Computed values

the (11-20) hexagonal CoCu surface (space group P-6m2) (4.9 Å film) was studied in SevenNet-0 (machine-learned potential), where its surface energy equals 2.0 J/m². An isolated sheet of trigonal PbBr2 (lead bromide) (space group P3m1) (1 layer) was studied in r²SCAN+rVV10, where its ionization potential equals 7.3 eV. cubic BSb (boron antimonide) (space group F-43m) was studied in DFT (PBE) (remark: doubtful), where its static dielectric constant equals 12. Within HSE06@PBE, the (11-20) surface of CaFCl (space group P63/mmc) (5.9 Å film) is found to have a calculated smallest direct gap of 6.352 eV. β-potassium bismuth sulfide was studied in r²SCAN+rVV10, where its calculated band gap equals 1.8 eV. Experimentally, it has a band gap of 1.55 eV (powder, diffuse reflectance). A neutral zinc vacancy in sphalerite (zinc sulfide) (32-atom cell, Zn-rich) was studied in MACE-MPA-0 (machine-learned potential), where its formation energy equals 3.6 eV. The (110) facet of tetragonal NiO2 (nickel dioxide) (space group I4/m) (20.0 Å film) was studied in PET-MAD-S 1.6 (machine-learned potential), where its surface energy equals 0.7 J/m². Within AM05, Cl substituting for O in CsBe2BO3F2 (space group R32) (1 in 12) is found to have a net spin moment of the cell of 0.992 μB and a largest spin moment on one atom of 0.262 μB. the (001) clinoenstatite-type magnesium metagermanate surface (10.3 Å film) was studied in HSE06@PBE, where its ionization potential equals 8.0 eV. B3 beryllium selenide was studied in GW (G₀W₀@PBE), where its calculated band gap equals 3.7 eV. When it is measured, the band gap is 4.3 eV (adamantine, 300 K). the (100) orthorhombic Ru3Pt surface (space group Imm2) (5.4 Å film) was studied in DFT (r2SCAN), where its density of states within about 0.2 eV of the Fermi level equals 1.430 states/eV per atom. Within MACE-MPA-0 (machine-learned potential), an antimony-for-germanium substitution (site 3 of 3) in monoclinic SnSi4C2Ge3 (space group Cm) (1 in 9) (remark: doubtful: it relaxed to a cell whose proportions differ from the given one's by over 8%) is found to have a substitution energy of 0.2 eV. Within DFT (PBEsol), tetragonal Sc2InGaN4 (space group I4/mmm) is found to have a formation energy of -1.2 eV per atom. The (10-10) facet of AlN (aluminum nitride) (16.3 Å film) was studied in HSE06@PBE, where its ionization potential equals 6.6 eV. As measured, AlN (P63mc) has an ionisation energy of 9.5 eV (air-exposed epitaxial film, unchanged after sputter and anneal, synchrotron ARUPS). A zirconium-for-strontium substitution in B2 SrCd (12.5% Zr) was studied in DFT (PBE), where its density of states within about 0.4 eV of the Fermi level equals 0.754 states/eV per atom. Within DFT (PBEsol), the (001) monoclinic Pt3Au surface (space group C2/c) (6.9 Å film) is found to have a surface energy of 1.7 J/m².